Simulation summary

crystal	space group	system	method	result	experimental value
UPSe	P4/nmm	-	r2SCAN+rVV10	volume 21.4 Å³/atom	volume 21.30 Å³/atom (diffraction)
Ba2MnTeO6	Fm-3m, cubic	-	r2SCAN+U+rVV10	density 6.66 g/cm³; energy above competing phases -67 meV/atom	-
RbY2SbO5	Fmmm, orthorhombic	-	r2SCAN	density 4.99 g/cm³; energy above competing phases 236 meV/atom; cohesive energy 5.52 eV/atom	-
K2PdC2 (potassium palladium carbide)	P-3m1, trigonal	-	r2SCAN	net moment 0.00 μB/atom	-
Nd2NiRuO6 (neodymium nickel ruthenium oxide)	P21/c, monoclinic	-	r2SCAN+U	volume 12.1 Å³/atom	-
GeCl2	Pnma, orthorhombic	-	rev-vdW-DF2	net moment 0.00 μB/atom	-
BaS2O7	P-1, triclinic	-	PBE	net moment 0.00 μB/atom	-
W6FeP2	P-4m2	-	r2SCAN	volume 14.7 Å³/atom	-
LiAlSi4O10	P2/c, monoclinic	-	r2SCAN	energy of formation -3.03 eV/atom	LiAlSi4O10 (petalite): formation enthalpy -3.1557 eV/atom (298 K, high-temperature solution calorimetry)
TiF3 (titanium fluoride)	Pm, monoclinic	-	r2SCAN+U	density 3.95 g/cm³; energy above competing phases 190 meV/atom	TiF3 (R-3c): density 2.98 g/cm³
LaYRu3Si3 (lanthanum yttrium ruthenium silicide)	P4/nmm, tetragonal	-	r2SCAN	volume 18.3 Å³/atom	-
KFeSi2O6	P1	-	r2SCAN+U	volume 16.2 Å³/atom	-
CaTa2O6 (calcium tantalum oxide)	Cmc21, orthorhombic	-	r2SCAN	volume 12.6 Å³/atom	CaTa2O6 (Pnma): volume 12.41 Å³/atom (diffraction)
Li2TiV2O6 (lithium titanium vanadium oxide)	C2/m, monoclinic	-	r2SCAN+U	volume 9.9 Å³/atom	-
Ge	P-6m2, hexagonal	nonmagnetic calculation	r2SCAN	energy of formation 0.16 eV/atom	-
ordered NbSe1.5S0.5	P3m1, trigonal	-	LDA	density 6.23 g/cm³; states at Fermi level 1.00 per eV per atom	-
Cs2PoBr6	Fm-3m	-	DD-RSH-CAM with spin-orbit coupling	theoretical band gap 3.34 eV	-
intermetallic HfAuIn	F-43m, cubic	-	r2SCAN	energy of formation -0.51 eV/atom	-
NaPdAs (sodium palladium arsenide)	P63/mmc, hexagonal	-	r2SCAN	volume 17.1 Å³/atom	-
intermetallic ScMn6GaSn5	P-6m2, hexagonal	-	r2SCAN	volume 18.2 Å³/atom	-
L12 NbZn3	Pm-3m, cubic	-	r2SCAN	net moment 0.00 μB/atom	-
Tl2HgSnSe4	I-42m	-	r2SCAN+rVV10	net moment 0.00 μB/atom	-
perovskite BaZrS3	Pnma	-	r2SCAN	density 4.35 g/cm³; energy above competing phases -25 meV/atom; cohesive energy 5.46 eV/atom	-
cubic perovskite SrMnO3	-	-	r2SCAN+U	theoretical least direct gap 0.83 eV	SrMnO3 (4H hexagonal perovskite, P63/mmc): band gap 2.5 eV (film, UV-Vis transmission)
CuCo3O6 (copper cobalt oxide)	R32, rhombohedral	-	r2SCAN+U	density 6.38 g/cm³; energy above competing phases 47 meV/atom	-
MgAl2S4	I-4	-	r2SCAN+rVV10	volume 21.8 Å³/atom	MgAl2S4 (Pnma): volume 19.10 Å³/atom (diffraction)
CsClO4	I41/amd, tetragonal	-	r2SCAN	density 3.46 g/cm³; cohesive energy 2.97 eV/atom	CsClO4 (Pnma): density 3.327 g/cm³ (298 K)
Rb2PbCl6 (rubidium lead chloride)	Fm-3m, cubic	-	r2SCAN+rVV10	energy of formation -1.63 eV/atom	formation enthalpy -1.489 eV/atom (single crystal, 298 K)
Hg3F5 (mercury fluoride)	I4/mmm, tetragonal	-	r2SCAN	net moment 0.00 μB/atom	-
LiYbAs	P-62m	no spin	r2SCAN	shear modulus 42 GPa; Young's modulus 99 GPa	-
α-FeSO4	-	-	r2SCAN	largest atomic moment 3.40 μB; magnetisation 0.00 T; lead of parallel spins over the best other order -11 meV per magnetic atom	ordered moment 4.1 μB (orthorhombic, for Fe, 4.2 K)
HfTa4As4	I4/m	-	r2SCAN	density 11.69 g/cm³; energy above competing phases 138 meV/atom; cohesive energy 6.09 eV/atom; states at Fermi level 0.41 per eV per atom	-